Task: estimate the r²SCAN result for Ba$_{3}$Gd$_{4}$O$_{9}$ (No. 146).
Answer: V/N 17.7 Å3/atom

Q: What does r²SCAN give for Nb2Pt (P42/mnm)?
A: The V/N is 17.0 Å3/atom.

Q: What does r²SCAN give for TaP (I41md)?
A: The V/N is 15.7 Å3/atom.

Q: What does r²SCAN give for EuTiO$_{3}$Cl (No. 12)?
A: The V/N is 15.4 Å3/atom.

Task: estimate the r²SCAN result for SrS$_{3}$ (strontium trisulfide) (No. 113).
Answer: V/N 22.6 Å3/atom

Q: What does r²SCAN give for brenkite (Ca$_{2}$(CO$_{3}$)F$_{2}$)?
A: The V/N is 11.7 Å3/atom.
When Ca2(CO3)F2 (Pbcn) is measured, the volume is 11.82 Å³/atom (diffraction).

Q: What does r²SCAN give for SrMgZnF$_{6}$ (No. 163)?
A: The V/N is 13.9 Å3/atom.

Q: What does r²SCAN+U give for Cu$_{2}$MnF$_{8}$ (No. 121)?
A: The V/N is 10.4 Å3/atom.

Q: What does r²SCAN+rVV10 give for Ag$_{2}$ZnGeTe$_{4}$ (No. 82)?
A: The V/N is 30.0 Å3/atom.

Q: What does r²SCAN give for La$_{2}$BiO$_{5}$ (No. 5)?
A: The V/N is 16.9 Å3/atom.

Q: What does r²SCAN give for LiLa$_{2}$HO$_{3}$ (No. 71)?
A: The V/N is 12.4 Å3/atom.

Task: estimate the r²SCAN result for Ca3V2O3S4 (P63).
Answer: V/N 17.9 Å3/atom

Q: What does r²SCAN+U give for quadruple perovskite SmCu3Fe4O12?
A: The V/N is 10.1 Å3/atom.
Measurements on it find a volume of 10.03 Å³/atom (100 K, diffraction).

Q: What does r²SCAN+U give for KFeCr2O8 (C2/m)?
A: The V/N is 15.1 Å3/atom.

Task: estimate the r²SCAN result for LiYCu$_{2}$P$_{2}$ (No. 164).
Answer: V/N 15.0 Å3/atom

Q: What does r²SCAN give for BiCu$_{6}$O$_{8}$ (No. 225)?
A: The V/N is 13.4 Å3/atom.

Task: estimate the r²SCAN+rVV10 result for Bi$_{2}$TeI (No. 166).
Answer: V/N 38.2 Å3/atom

Q: What does r²SCAN give for LuCuO$_{2}$ (No. 166)?
A: The V/N is 14.5 Å3/atom.

Q: What does r²SCAN+rVV10 give for orthorhombic gallium(III) selenide (No. 44)?
A: The V/N is 24.6 Å3/atom.
In the lab, Ga2Se3 (Cc) shows a volume of 24.56 Å³/atom (diffraction).

Task: estimate the r²SCAN+U result for CaCo$_{3}$(P$_{2}$O$_{7}$)$_{2}$ (No. 14).
Answer: V/N 11.3 Å3/atom

Task: estimate the r²SCAN result for tetragonal RuSbO4 (I41md).
Answer: V/N 11.3 Å3/atom

Q: What does r²SCAN+U give for CoVO$_{3}$ (No. 2)?
A: The V/N is 10.1 Å3/atom.

Q: What does r²SCAN give for Sc$_{2}$S (No. 129)?
A: The V/N is 20.6 Å3/atom.

Q: What does r²SCAN give for double perovskite Sr$_{2}$TbRuO$_{6}$?
A: The V/N is 13.8 Å3/atom.
In the lab, Sr2TbRuO6 (P21/c) shows a volume of 13.80 Å³/atom (diffraction).